r2SCAN predicts that lacunar spinel Mo₄AlS₈ (#216) (under an applied pressure of 1.5 GPa) has a net magnetization of 0.08 μB/atom.
PBE+U gives trigonal silver platinum iron fluoride AgPtFeF₆ (#163) a net magnetization of 0.33 μB/atom.
PBE gives monoclinic Na₂CuSi₂O₆ (#14) a net magnetization of 0.09 μB/atom.
LAK gives cubic niobium cobalt germanide Nb₄Co₇Ge₆ (#229) a net magnetization of 0.61 μB/atom.
PBEsol predicts that Ni (under an applied pressure of 4.5 GPa) has a net magnetization of 0.61 μB/atom. Experiment gives Ni (Fm-3m) at ambient pressure a saturation moment per atom of 0.62 μB (0 K).
r2SCAN gives tetragonal Nb₂CoCu intermetallic (#123) a net magnetization of 0.48 μB/atom.
PBE gives rhombohedral YZr₄Ni₅Sn₅ intermetallic (#160) a net magnetization of 0.00 μB/atom.
optB88-vdW gives trigonal VAsBr (#156) (+2% [1-100] uniaxial strain) a net magnetization of 0.30 μB/atom.
LAK gives cubic CoPtAl intermetallic (#216) a net magnetization of 0.75 μB/atom.
PBEsol gives tetragonal Co₂NiIn intermetallic (#139) a net magnetization of 0.75 μB/atom.
WC gives V2O3 (Ia-3) a net magnetization of 0.80 μB/atom.
TPSS predicts that L10 NiFe (P4/mmm) has a net magnetization of 1.64 μB/atom. In experiments on Fe0.5Ni0.5 (alloy, Fm-3m), the saturation moment per atom is 1.69 μB (experimental value quoted from Swartzendruber et al.).
WC predicts that cubic TiMoHf₂ intermetallic (#225) has a net magnetization of 0.41 μB/atom.
PBE predicts that cubic CoFe intermetallic (#221) has a net magnetization of 2.30 μB/atom. Measurements on it find a saturation moment per atom of 2.4 μB (nearly complete atomic order).
PBE gives L12 Pt₃Mn (#221) a net magnetization of 1.10 μB/atom. Measurements on Pt3Mn (Pm-3m) find a saturation moment per atom of 1.01 μB (Cu3Au type, 0 K, ordered state).
PBEsol predicts that Fe3Au3O8 (R32) (-2% biaxial strain in the (0001) plane) has a net magnetization of 0.59 μB/atom.
PBE gives orthorhombic Mg₂MnGa₃ intermetallic (#63) a net magnetization of 0.00 μB/atom.
PBE+U gives orthorhombic europium rhenium carbide EuReC₂ (#63) a net magnetization of 1.75 μB/atom.
PBE predicts that ScMnNi4In2 (R-3m) (+1.5% biaxial strain in the (0001) plane) has a net magnetization of 0.54 μB/atom.
PBE predicts that rhombohedral iron aluminum oxide Fe₃AlO₆ (#146) (uniaxial strain ∥ [0001]: +1.6%, transverse dimensions constant) has a net magnetization of 0.50 μB/atom.
r2SCAN predicts that CaMn3Si4O12 (Im-3) has a net magnetization of 0.25 μB/atom.
PBE predicts that monoclinic CoPdNi₂ intermetallic (#12) has a net magnetization of 0.86 μB/atom.
PBE gives monoclinic CrGa₄ intermetallic (#12) (biaxially strained by +2% in the (001) plane, cell otherwise fixed) a net magnetization of 0.00 μB/atom.
PBEsol predicts that rhombohedral ruthenium cobalt silicide RuCo₃Si₄ (#146) (-1.5% [1-100] uniaxial strain) has a net magnetization of 0.10 μB/atom.
r2SCAN gives monoclinic zirconium vanadium nitride Zr₂VN₃ (#12) a net magnetization of 0.00 μB/atom.
PBEsol predicts that hexagonal molybdenum vanadium sulfide MoVS₄ (#187) has a net magnetization of 0.10 μB/atom.
PBE+U predicts that trigonal manganese zinc oxide MnZnO₂ (#156) has a net magnetization of 1.25 μB/atom.
PBEsol gives orthorhombic strontium iron oxide Sr₃Fe₂O₅ (#71) (under biaxial strain of -1% in the (001) plane) (remark: doubtful) a net magnetization of 0.50 μB/atom.
PBE gives YFeO3 (Pm-3m) a net magnetization of 0.51 μB/atom.
RPBE gives rhombohedral scandium bismuth iron oxide ScBi₂FeO₆ (#146) (+2.4% [0001] uniaxial strain) a net magnetization of 0.50 μB/atom.
LDA gives cubic Co₃NiFe₄ intermetallic (#229) (-4.5% [001] uniaxial strain) a net magnetization of 2.05 μB/atom.
PBEsol predicts that hexagonal MnZn₃ intermetallic (#194) has a net magnetization of 0.73 μB/atom.